Calculated properties

| Crystal | Symmetry | System | Theory | Remark | Result | measured |
|---|---|---|---|---|---|---|
| Sr3Bi2O | Cmcm | (110) surface, 3.8 Å film | HSE06 hybrid DFT | - | work function φ 3.86 eV | - |
| trigonal Y2ZrZn3 | P-3m1 | - | DFT (PBEsol) | - | mean atomic volume 20.3 Å^3/atom | - |
| tetragonal Zr2Co2Sn (100) surface | P4/mbm | 3.5 Å thick layer | DFT-LDA | doubtful: it includes the strain energy of another functional's geometry | E_surf 2.02 J/m2 | - |
| orthorhombic Co3Ru3Ni2Cu6 | Amm2 | - | DFT (PBEsol) | - | mean atomic volume 11.5 Å^3/atom | - |
| Ta2WMo6 | - | (100) slab, roughly 12 angstroms thick, using the ordered phase's crystallographic axes, outermost molybdenum atoms replaced by niobium | HSE06 hybrid DFT | - | computed energy gap 0.00 eV | - |
| orthorhombic ordered NiGe0.5Si0.5 (010) surface | Pmc21 | 5.6 Å thick layer | DFT-LDA | - | density of electronic states g(E) within roughly 0.2 eV on either side of the Fermi level 0.641 states/eV per atom | - |
| CoV | Pm-3m | Fe substituting for Co, 1 in 16 | r2SCAN meta-GGA | - | substitution energy E_sub 0.54 eV | - |
| ordered Sb2S0.5Te2.5 | - | neutral S-on-Sb antisite (site 3 of 4) in a sheet, calculated in a cell of 20 atoms | r2SCAN meta-GGA | doubtful | work function φ 5.13 eV | - |
| monoclinic PtNiZn3 (110) surface | C2/c | 8.2 Å thick layer | r2SCAN meta-GGA | - | work function φ 4.49 eV | - |
| gupeiite (triiron silicide) | - | - | DFT (PBEsol) | - | density of electronic states g(E) within roughly 0.4 eV on either side of the Fermi level 0.924 states/eV per atom; spin polarization around the Fermi energy 19.46 %; maximum local spin moment 2.484 μ_B | ordered moment 1.35 μB (DO3 ordered, for Fe, polarized neutron diffraction) |
| Ta2Pd | P4/nmm | - | EAM (force field) | without LO-TO splitting | maximum zone-center phonon frequency (no LO-TO splitting) 158 cm-1 | - |
| PbSnS3 | Pnma | Bi substituting for Sn, 1 in 8 | HSE06 hybrid DFT | doubtful: a hybrid seldom loses a moment, so this one has probably kept a false state from its start | computed largest Eg near the Fermi energy 1.279 eV; computed E_LUMO − E_HOMO 0.000 eV; net magnetic moment of the simulation cell (spin only) 0.000 μ_B; maximum local spin moment 0.000 μ_B | undoped PbSnS3 (orthorhombic, Pnma): band gap 1.05 eV |
| rhombohedral K2Na2HgAs2 (11-20) surface | R-3m | 5.3 Å thick layer | MS0 | - | electron affinity 1.88 eV | - |
| tetragonal Mg4IrZn | I4/mcm | Cu-for-Ir substitution, 1 out of 8 | TM | doubtful: it includes the strain energy of another functional's geometry | substitution energy E_sub 0.98 eV | - |
| monoclinic ordered Sr1.25Ca0.75Si | Pm | Ge-for-Si substitution (site 4 of 4), 1 out of 8 | r2SCAN meta-GGA | - | computed largest Eg near the Fermi energy 0.673 eV; computed E_LUMO − E_HOMO 0.673 eV | - |
| tetragonal Sc5ZrAu4 | P4/mmm | - | DFT-LDA | - | density of electronic states g(E) within roughly 0.2 eV on either side of the Fermi level 0.962 states/eV per atom | - |
| trigonal Hf8C3N3S2 | P-3m1 | neutral Hf vacancy (next to 6 N), 48-atom simulation cell, with respect to the elemental phases | r2SCAN meta-GGA | - | ΔEf 1.74 eV | - |
| NiCu2Sn4 | C2/m | - | DFT (PBEsol) | - | unit-cell edge length a 7.252 Å; b-axis length 4.184 Å; length of lattice vector c 9.151 Å; calculated density 8.192 g cm⁻³; average nearest-neighbour interatomic distance 2.566 Å; mean interatomic distance between tin and its 6 nearest neighbouring atoms 2.758 Å | - |
| tetragonal Ca2TaPt3Si4 | P-4m2 | neutral Si vacancy (site 1 of 3), calculated in a cell of 40 atoms | DFT-LDA | - | density of electronic states g(E) within roughly 0.4 eV on either side of the Fermi level 0.438 states/eV per atom | - |
| Hf2ZrIrN | Cmcm | Ru substituting for Ir, 1 in 6 | HSE06 hybrid DFT | - | substitution energy E_sub 0.91 eV | - |
| cubic IrNiCuAl (110) surface | F-43m | 8.2 Å thick layer | HSE06 hybrid DFT | - | work function φ 4.87 eV | - |
| CaMgLaPt2 | F222 | - | vdW-DF-C09 | doubtful: it includes the strain energy of another functional's geometry | formation energy referenced to the I4/mmm phases of Mg2LaPt2 and Ca2LaPt2 6.583 meV per atom | - |
| tetragonal Ti5B2Se | I4/mcm | neutral Se-on-Ti antisite (3-fold site), calculated in a cell of 32 atoms | r2SCAN meta-GGA | - | density of electronic states g(E) within roughly 0.4 eV on either side of the Fermi level 0.798 states/eV per atom | - |
| hexagonal HNiOCl (11-20) surface | P63mc | 8.3 Å thick layer | r2SCAN+rVV10 | - | ionisation energy 6.70 eV | - |
| tetragonal Mn3Co4Ga (100) surface | I4/mmm | 7.9 Å thick layer | r2SCAN+rVV10 | doubtful: it includes the strain energy of another functional's geometry | E_surf 2.53 J/m2 | - |
| K2NiF4-type dicalcium silicate | - | Sn-for-Si substitution, 1 out of 9 | r2SCANh | - | computed largest Eg near the Fermi energy 5.839 eV; computed E_LUMO − E_HOMO 5.839 eV | - |
| orthorhombic Sr4MoAlO8 | Cmmm | neutral interstitial Al, calculated in a cell of 28 atoms | HSE06 hybrid DFT | doubtful: differences from other cells or methods may come from unequal k-meshes, smearings or other settings | maximum local spin moment 1.478 μ_B | - |
| triclinic ordered Ta0.25Nb0.75As0.5P0.5 | P1 | Ti-for-Nb substitution (next to 2 As and 4 P), 1 out of 9 | r2SCAN meta-GGA | - | unit-cell edge length a 3.382 Å; b-axis length 6.269 Å; length of lattice vector c 6.801 Å; average of the 6 shortest interatomic distances from the doping site 2.560 Å; volume change per atom -0.194 % | - |
| tetragonal ZrNbSi2As2 | P4mm | - | HSEsol | - | density of electronic states g(E) within roughly 0.4 eV on either side of the Fermi level 0.214 states/eV per atom | - |
| A15 V3Au | - | Ta-for-Au substitution, 1 out of 8 | HSE06 hybrid DFT | - | density of electronic states g(E) within roughly 0.4 eV on either side of the Fermi level 0.738 states/eV per atom | - |
| trigonal magnesium iodide (MgI2) | P3m1 | 2D sheet, 1 monolayer | PET-OMAD-S+D3(BJ) (machine-learned potential) | - | cleavage energy Ecl 0.34 J/m2 | - |
| tetragonal KLiCrO4 (100) surface | I-4 | 13.8 Å thick layer | HSE06 hybrid DFT | - | computed smallest direct gap 4.567 eV | - |